lanthanum hexaboride (LaB6) in Pm-3m by PBE0 => lattice parameter a 4.139 angstrom [experimental value: a = 4.15 Å (D2_1 (CaB6 type))]
cobalt triphosphide skutterudite by PET-OMATPES (a learned potential that was trained on r2SCAN), at its own relaxed structure and not DFT's => ΔHf -0.50 eV/atom [experimental value: formation enthalpy -204.7 kJ/mol (298 K, relative to white phosphorus)]
Mg10Si3O14(OH)4 in Pnn2 by optB88-vdW => G_iso 92.9 GPa, aggregate Young's modulus 229 GPa, ν (polycrystalline) 0.232, elastic stiffness constant C11 265 GPa, elastic stiffness constant C12 64.7 GPa, elastic stiffness constant C13 90.5 GPa [experimental value: Mg10Si3O14(OH)4 (superhydrous B, Pnnm): shear modulus 96.99 GPa (Hill average of single-crystal elastic constants), Poisson's ratio 0.24 (Hill average of single-crystal elastic constants)]
magnesium thiogallate (MgGa2S4) in C2/c by r2SCAN0 => mean atomic volume 20.8 Å³/atom [experimental value: volume 20.81 Å³/atom (diffraction)]
magnesium oxide (MgO) in Fm-3m by PBE0 => elastic stiffness constant C33 306 GPa, elastic stiffness constant C44 156 GPa, elastic stiffness constant C66 156 GPa [experimental value: C44 148 GPa (single crystal, 298 K, adiabatic)]
half-Heusler TiPtSn by OFR2 => lattice parameter a 6.159 angstrom [experimental value: a = 6.16 Å (diffraction)]
smithsonite (zinc carbonate) by r2SCAN meta-GGA => energy required to separate the solid into free neutral atoms 5.10 eV/atom
HoRh2 in Fd-3m by SCAN => lattice parameter a 7.420 angstrom [experimental value: a = 7.426 Å (C15 Cu2Mg type)]
rhombohedral Bi2Te3 in R-3m by PET-OMAD, harmonic, on a structure that the potential relaxed and DFT didn't (remark: without LO-TO splitting) => maximum zone-center phonon frequency (no LO-TO splitting) 131 1/cm [experimental value: highest zone-centre phonon 134 cm⁻¹ (single crystal, 298 K, A1g Raman mode, bulk, Raman spectroscopy)]
PtPb in P63/mmc by r2SCAN+rVV10 => energy required to separate the solid into free neutral atoms 4.90 eV/atom
K3Ta2AsSe11 in Cc by r2SCAN-L => mean atomic volume 28.7 Å³/atom [experimental value: volume 27.78 Å³/atom (diffraction)]
La3CuO2S3 in Pnma by vdW-DF3-opt2 => mean atomic volume 18.9 Å³/atom [experimental value: volume 19.20 Å³/atom (diffraction)]
titanium oxybromide (TiOBr) in Pmmn by DFT (PBEsol) => lattice parameter a 3.341 angstrom, b lattice parameter 4.016 angstrom, lattice constant c 8.162 angstrom [experimental value: a = 3.487, b = 3.787, c = 8.529 Å (diffraction, on the paper's own axes)]
B2 ScIr in Pm-3m by revPBE => ΔHf -1.00 eV/atom [experimental value: formation enthalpy -179.4 kJ/mol (powder, direct synthesis calorimetry)]
ZrPd in Cmcm by LAK => mean atomic volume 19.9 Å³/atom
rutile tin dioxide in P42/mnm by r2SCAN0 => calculated VBM–CBM gap 4.37 eV [experimental value: band gap 3.7 eV (n-type)]